Computed values

Calculations on Al4MgO8Zn (No. 216) (+2.4% equibiaxial strain in (001)) with PBE yield an average volume per atom of 10.0 Å^3/atom.
Calculations on an isolated sheet of Mo2SSe3 (biaxially strained in plane by +2.25%) with r2SCAN (remark: doubtful) yield a valence band maximum below the vacuum level of 5.47 eV.
With PBE, we obtain for FeGe2LaPt (No. 119) (-1.5% equibiaxial strain in (001)) an average volume per atom of 18.9 Å^3/atom.
Calculations on NiAgIn2 (C2/m) with PET-OMat-S (machine-learned potential) (remark: without LO-TO splitting) yield an ω_max(Γ) of 206 cm^-1.
With LDA, we obtain for O6Pb2SnZr (No. 25) a calculated band gap E_g of 2.29 eV.
With PBEsol, we obtain for Ru5Co (P-6m2) (on the lattice of Ru5Ir) a spin polarization near E_F of -4.27 %.
Calculations on AlB5N3P3 (No. 38) with r²SCAN+D3(BJ) yield a length of lattice vector a of 6.292 Å, a lattice parameter b of 2.553 Å, a unit-cell edge length c of 21.80 Å, a crystallographic density D_x of 2.048 g/cm3 and an average nearest-neighbor distance of 1.615 Å.
Calculations on W2SSe3 (Pmn21) (-2.25% biaxial strain in the (001) plane, other dimensions held) with PBE+D3(BJ) yield an orientationally averaged effective hole mass (harmonic average) of 0.890 m_e, a strain energy per atom of 16.48 meV/atom and a ⟨σ_∥⟩ (tension positive) of -6.280 GPa.
With rev-vdW-DF2, we obtain for C5Ge3Si4Sn4 (No. 156) a formation energy per atom of 0.35 eV/atom.
Calculations on BrGaS (No. 59) with PBEsol yield a calculated minimum direct band gap of 1.410 eV.
Calculations on AlIn3O6 (R-3) (R3 order with 12% unlike pairs) with LDA yield an E − E(R3 order, 50% unlike pairs) of 23.56 meV/atom.
With PBE, we obtain for In4AlP3Sb2 (Cm) a calculated band gap E_g of 0.00 eV.
With PBE0@PBE, we obtain for STeZn2 (No. 115) a calculated minimum direct band gap of 2.461 eV.
With LDA, we obtain for WO2Cl2 (Pmc21) (-3% uniaxial strain along [100], other dimensions held) (remark: doubtful) an orientationally averaged effective hole mass (harmonic average) of 1.563 m_e.
With PBEsol, we obtain for wurtzite AlSb (P63mc) an average volume per atom of 29.3 Å^3/atom. In the lab, AlSb (F-43m) shows a volume of 28.86 Å³/atom (diffraction).
Calculations on ZnAl2O4 spinel (Fd-3m) (-1.2% biaxial strain in the (001) plane) with PBEsol (remark: doubtful) yield an orientationally averaged effective hole mass (harmonic average) of 0.884 m_e.
Calculations on Ba2BiO6Ta (No. 25) (+4.5% equibiaxial strain in (100)) with vdW-DF2 yield an average volume per atom of 20.4 Å^3/atom.
With PBE, we obtain for In2LuTm (No. 225) a magnetization M of 0.30 μB per atom.
With PBE, we obtain for N2TiZr (No. 187) an average volume per atom of 10.9 Å^3/atom.
Calculations on GaIn3Sb4 (No. 215) with PET-OMAD-S (machine-learned potential) yield an empirical-model Hv of 3.219 GPa, a v_L (polycrystal) of 3.532 km s⁻¹, a polycrystalline transverse sound velocity of 1.939 km s⁻¹ and a θ_D from elastic constants of 200.7 K.
With PBE, we obtain for wurtzite CdSe a Hill-averaged shear modulus G_H of 14.91 GPa, an isotropic Young's modulus in the Voigt–Reuss–Hill (VRH) scheme of 40.32 GPa, an elastic constant C11 of 66.56 GPa, an elastic constant C12 of 37.94 GPa and an elastic constant C13 of 31.18 GPa. In the lab, it shows a shear modulus of 15.3 GPa, a Young's modulus of 50 GPa, a C11 of 74.9 GPa (wurtzite, single crystal, 298 K, adiabatic), a C12 of 45.2 GPa (hexagonal, single crystal, constant electric field) and a C13 of 39.3 GPa (hexagonal, single crystal, constant electric field).
With vdW-DF-cx, we obtain for HgCd2S2Se (P3m1) (remark: without LO-TO splitting) an ω_max(Γ) of 284 cm^-1.
With PBE, we obtain for Sc3Al2N5 (R-3m) (-4.5% biaxial strain in the (0001) plane, other dimensions held) a strain energy per atom of 79.39 meV/atom and a ⟨σ_∥⟩ (tension positive) of -30.30 GPa.
With PBEsol, we obtain for Al3In4N8Sc (No. 6) a conduction-band effective mass of 0.18 m_e.